DFT results

EuI$_2$ (europium(II) iodide) (space group Pnma, no. 62) / MGGAC / magnetization M 2.33 μB per atom
VSn3S7Se (space group P3m1), -2% biaxial strain in the (0001) plane / rVV10 / magnetization M 0.09 μB per atom
D03 Fe$_3$Ge, ferromagnetic / r2SCAN / magnetization M 1.78 μB per atom [experiment: Fe3Ge (Fm-3m): saturation moment per atom = 1.323 μB (saturation magnetisation)]
CuAg$_2$SiO$_4$ (space group I$\bar{4}$, no. 82) / HSE06 / magnetization M 0.12 μB per atom
Pd$_4$Co (space group I4/m, no. 87), ferromagnetic / WC / magnetization M 0.69 μB per atom
Mn$_3$ScS$_4$ (space group R$\bar{3}$m, no. 166) / HSE06 / magnetization M 0.00 μB per atom
USb$_2$ (uranium diantimonide) (space group P4/nmm, no. 129) / MS1 / magnetization M 0.00 μB per atom
MnP$_2$Se$_2$ (space group P$\bar{3}$m1, no. 164) / r2SCAN+rVV10 (remark: doubtful: it relaxed to a cell whose proportions differ from the given one's by over 8%) / magnetization M 0.56 μB per atom
GdKTe$_2$ (space group R$\bar{3}$m, no. 166) / CAM-B3LYP / magnetization M 1.75 μB per atom
ZnCoFe (space group P6$_3$/mmc, no. 194), using the FeCoSi cell parameters / PBEsol / magnetization M 1.06 μB per atom
SbFeO$_3$ (space group R3c, no. 161) / AM05 (remark: not the ground state) / magnetization M 0.98 μB per atom
Ag$_4$AuEr (space group F$\bar{4}$3m, no. 216) / r2SCAN (remark: not the ground state) / magnetization M 0.46 μB per atom